Computed values

- MgHfCuZn(110) slab (F-43m), thickness t = 6.7 Å: r2SCAN density of states N(E) averaged over approximately E<sub>F</sub> ± 0.2 eV 0.708 states/eV per atom
- EuTiO<sub>3</sub>Cl, slab model of the (100) surface, about 9 Å thick, with selenium in place of the outermost oxygen: HSE06 largest on-site spin moment 6.091 μ_B
- InGaAs<sub>2</sub>(100) slab (P-4m2), thickness t = 18.7 Å: HSE06 calculated direct band gap 1.084 eV; vs experiment: Ga0.5In0.5As (alloy, F-43m): band gap 0.72 eV (polycrystal, 300 K, direct, n = 5e16 to 2.5e18 cm-3, photoconductivity)
- MgSiO3 post-perovskite (Cmcm): MACE-MPA-0 (machine-learned potential) V/N 8.4 Å3/atom; vs experiment: MgSiO3 (Pbca): volume 10.39 Å³/atom (diffraction)
- Sr<sub>5</sub>CaO<sub>6</sub> (C2/m): HSE06 calculated direct band gap 4.950 eV
- RbAg<sub>2</sub>FeV<sub>2</sub>O<sub>8</sub> (P-3), neutral Fe self-interstitial, 42-atom supercell: r2SCAN (remark: not the ground state) largest atomic shift in the host crystal 0.900 Å
- NbAuAl (I4mm), (110) surface, 8.4 Å film: r2SCAN WF 4.26 eV
- Sc<sub>4</sub>GaAl<sub>2</sub>N<sub>7</sub> (Cm), Pb replacing Sc (site 3 of 4), 1/12 substitution: PET-MAD-S 1.6 (machine-learned potential) substitutional energy 7.30 eV
- V<sub>2</sub>NbTa<sub>2</sub>C<sub>5</sub> (R-3m), neutral vanadium-on-Ta antisite, 40-atom cell, μ<sub>i</sub> = μ<sub>i</sub>(pure element): HSE06 (remark: doubtful: it includes the strain energy of another functional's geometry) E<sub>form</sub> 0.41 eV
- RbTlIn<sub>2</sub>I<sub>2</sub>Cl<sub>2</sub> (P2/m): mBEEF (remark: doubtful) conduction-band effective mass 0.53 m₀
- V<sub>3</sub>W<sub>2</sub>Mo<sub>3</sub>(100) slab (Immm), thickness t = 4.6 Å: AM05 (remark: doubtful: it includes the strain energy of another functional's geometry) surface energy γ 3.83 J/m2
- BeZnS2 (Cm), (010) surface, 9.0 Å film: HSE06 electron affinity 3.09 eV
- La<sub>2</sub>Pd<sub>4</sub>InAl (P-3m1), Cd replacing In, 1/4 substitution: PBEsol density of states N(E) averaged over approximately E<sub>F</sub> ± 0.4 eV 0.523 states/eV per atom
- nickel tantalate (P4<sub>2</sub>/mnm), Al replacing Ni, 1/4 substitution: PBEsol M<sub>tot</sub> per cell 5 μ_B, largest on-site spin moment 1.392 μ_B
- wurtzite-derived zinc titanium nitride(010) slab, thickness t = 16.2 Å: PET-OMAD-S (machine-learned potential) surface energy γ 1.74 J/m2
- PbSbO<sub>2</sub>I(110) slab (P2<sub>1</sub>/m), thickness t = 11.0 Å: PBEsol ionization potential (IP) 5.87 eV
- FePt<sub>3</sub> (P4/mmm), Si replacing Pt (site 2 of 2), 1/24 substitution: r2SCAN substitutional energy -0.82 eV
- V<sub>6</sub>IrAl (Pm-3): optB88-vdW density of states N(E) averaged over approximately E<sub>F</sub> ± 0.4 eV 0.981 states/eV per atom
- Gd<sub>2</sub>ZrO<sub>5</sub>(001) slab (Cmcm), thickness t = 10.9 Å: PBEsol magnetic moment 1.75 μB per atom
- inverse Heusler Fe<sub>2</sub>CoGe: MACE-MPA-0 (machine-learned potential) bulk modulus 206 GPa
- AgCuZn<sub>2</sub>(100) slab (I-4m2), thickness t = 5.6 Å: HSE06 calculated bandgap 0.00 eV
- Ba<sub>2</sub>Au<sub>6</sub>ZnGa (R-3m), Cd replacing Ga, 1/4 substitution: PBEsol substitutional energy 1.07 eV
- KLi<sub>2</sub>NiO<sub>2</sub> (I4/mmm): HSE06 V/N 13.0 Å3/atom
- PtNiCuRu (Imm2): r2SCAN bulk modulus 242 GPa